formula, symmetry, system, theory, remark, result, measured
Ca₅Cu₂In, "Fmmm, no. 69", "neutral In vacancy, 32-atom cell", DFT (PBEsol), -, density of states within about 0.4 eV of the Fermi level 0.728 states/eV per atom, -
LaInAl, P-6m2, "neutral Al-on-La antisite, 36-atom cell", DFT (PBEsol), doubtful: the cell's symmetry or starting geometry may have kept it from a lower structure, mean outward shift of the defect site's first shell of neighbours -0.148 Å; largest shift of a host atom 0.440 Å, -
ε-tantalum(III) nitride, "P-62m, no. 189", "K replacing Ta (6-fold site), 1 in 18", r2SCAN+rVV10+SOC, -, density of states within about 0.4 eV of the Fermi level 0.178 states/eV per atom, -
Bi3SbS2Se2Te2, Cm, -, r2SCAN+D3(BJ), doubtful: the gap is so narrow that the bands may be inverted, electron effective mass 0.18 m_e, -
BaSrTa2N2O4, Cm, -, SOGGA11-X, -, calculated band gap 3.21 eV, "BaSrTa2N2O4 (alloy, Pm-3m): band gap 1.95 eV (diffuse reflectance)"
V9Mo, C2/m, -, hybrid DFT (HSE06), -, volume 13.3 Å³/atom, -
K₂PdF₄ (potassium tetrafluoropalladate(II)), "C2/m, no. 12", -, hybrid DFT (HSE06), -, calculated smallest direct gap 4.383 eV, -
Pb4CdS5, I4/m, "(001) surface, 8.8 Å film", hybrid DFT (HSE06), -, electron affinity 3.13 eV, -
Mg₂CdZnO₄, "P3m1, no. 156", "P replacing O (next to 1 Cd and 3 Zn), 1 in 16", hybrid DFT (HSE06), -, calculated widest gap near the Fermi level 1.582 eV; calculated gap between filled and empty levels 0.000 eV, -
Ca2In2Bi3, C2/m, "(100) surface, 8.1 Å film", hybrid DFT (HSE06), -, calculated band gap 0.00 eV, -
Tl₂CdGeS₄(100), "I-42m, no. 121", 7.7 Å film, hybrid DFT (HSE06), -, calculated band gap 2.05 eV, -
CdZnSe₂, "Pmn2₁, no. 31", -, optPBE-vdW, -, volume 26.9 Å³/atom, -